Calculated properties

crystal	space group	system	functional	result	experiment
Sr-Ir compound SrIr₂	Fd3̄m, No. 227	-1.2% uniaxial strain along [111]	DFT-PBE	unit cell dimension a 7.741 Å; ρ 13.52 g/cm³; average nearest-neighbour interatomic distance 2.877 Å; shortest bond length from Sr to its first coordination sphere 3.187 Å; longest Sr bond length in the first coordination shell 3.364 Å; mean ε_trans 0.394 %	unstrained SrIr2 (C15, Fd-3m): a = 7.7 Å
silver thallium selenide (AgTlSe₂)	I4̄m2, No. 119	-	DFT-r2SCAN	unit cell dimension a 3.636 Å; c-axis lattice parameter 15.28 Å; ρ 7.729 g/cm³; average nearest-neighbour interatomic distance 2.746 Å	-
CdGeP2	R3m	+1.5% biaxial strain in the (0001) plane	DFT-PBEsol	unit cell dimension a 4.071 Å; c-axis lattice parameter 19.44 Å; ρ 4.410 g/cm³; average nearest-neighbour interatomic distance 2.375 Å; shortest bond length from Ge to its first coordination sphere 2.260 Å; longest Ge bond length in the first coordination shell 2.508 Å	unstrained CdGeP2 (chalcopyrite, I-42d): density = 4.48 g/cm³
Gd₂SiMoO₈	I4̄, No. 82	+0.75% biaxial strain in the (001) plane	DFT-PBEsol	unit cell dimension a 5.103 Å; c-axis lattice parameter 10.99 Å; ρ 6.574 g/cm³; average nearest-neighbour interatomic distance 1.831 Å; shortest bond length from O to its first coordination sphere 1.675 Å; longest O bond length in the first coordination shell 1.783 Å	-
rubidium gold indium iodide (Rb₂AuInI₆)	Fm3̄m, No. 225	-	DFT-PBE	unit cell dimension a 11.92 Å; ρ 4.880 g/cm³; average nearest-neighbour interatomic distance 3.208 Å	-
tetragonal BaTiO3	P4mm	+1.5% biaxial strain in the (001) plane	DFT-PBE	unit cell dimension a 4.056 Å; c-axis lattice parameter 4.128 Å; ρ 5.702 g/cm³; average nearest-neighbour interatomic distance 2.109 Å; shortest bond length from Ti to its first coordination sphere 1.823 Å; longest Ti bond length in the first coordination shell 2.035 Å	unstrained BaTiO3 (P4mm): a = 3.992, c = 4.027 Å (powder, 295 K, XRD peak positions), density = 6 g/cm³ (300 K)
silver cadmium vanadium oxide (AgCdVO₄)	Pnma, No. 62	-	PBE+U	unit cell dimension a 10.06 Å; b-axis length 7.072 Å; c-axis lattice parameter 5.536 Å	a = 9.786, b = 6.994, c = 5.439 Å (diffraction, on the paper's own axes)
CuFeP	P-62m	at 2 GPa	DFT-PBE	unit cell dimension a 5.979 Å; c-axis lattice parameter 3.440 Å; ρ 7.032 g/cm³; average nearest-neighbour interatomic distance 2.296 Å; shortest bond length from P to its first coordination sphere 2.246 Å; longest P bond length in the first coordination shell 2.514 Å	-
Ge2SeTe	P3m1	-0.75% uniaxial strain along [11-20]	DFT-PBEsol	unit cell dimension a 4.040 Å; c-axis lattice parameter 20.32 Å; ρ 6.132 g/cm³; average nearest-neighbour interatomic distance 2.738 Å; shortest bond length from Te to its first coordination sphere 2.802 Å; longest Te bond length in the first coordination shell 3.091 Å	-
tin cadmium oxide (Sn₅CdO₆)	Pmm2, No. 25	-0.5% biaxial strain in the (001) plane	PBE+D3(BJ)	unit cell dimension a 3.836 Å; b-axis length 11.35 Å; c-axis lattice parameter 4.681 Å; ρ 6.537 g/cm³; average nearest-neighbour interatomic distance 2.189 Å; shortest bond length from Cd to its first coordination sphere 2.248 Å	-
magnesium cadmium telluride (MgCdTe₂)	P4̄m2, No. 115	-	DFT-PBEsol	unit cell dimension a 4.582 Å; c-axis lattice parameter 6.437 Å; ρ 4.814 g/cm³; average nearest-neighbour interatomic distance 2.793 Å	-
Sn₂SSe	Pmm2, No. 25	-1.5% uniaxial strain along [010]	DFT-PBEsol	unit cell dimension a 4.140 Å; b-axis length 5.767 Å; c-axis lattice parameter 4.177 Å; ρ 5.802 g/cm³; average nearest-neighbour interatomic distance 2.844 Å; shortest bond length from S to its first coordination sphere 2.801 Å	-
In2Al2BAs5	Cm	-	DFT-PBEsol	unit cell dimension a 20.85 Å; b-axis length 3.966 Å; c-axis lattice parameter 5.695 Å; ρ 4.905 g/cm³; average nearest-neighbour interatomic distance 2.346 Å; angle β between the conventional lattice vectors a and c 105.8 degrees	-
InCuO	Cmme	-	DFT-PBEsol	unit cell dimension a 5.944 Å; b-axis length 8.502 Å; c-axis lattice parameter 4.043 Å; ρ 6.318 g/cm³; average nearest-neighbour interatomic distance 1.992 Å	-
BiSbV₂O₈	Imm2, No. 44	-	PBE+U	unit cell dimension a 6.669 Å; b-axis length 6.969 Å; c-axis lattice parameter 6.400 Å	-
barium strontium copper oxide (BaSrCu₂O₄)	Amm2, No. 38	-0.8% uniaxial strain along [100]	DFT-PBE	unit cell dimension a 4.027 Å; b-axis length 3.844 Å; c-axis lattice parameter 16.52 Å; ρ 5.405 g/cm³; average nearest-neighbour interatomic distance 2.083 Å; shortest bond length from Cu to its first coordination sphere 1.887 Å	-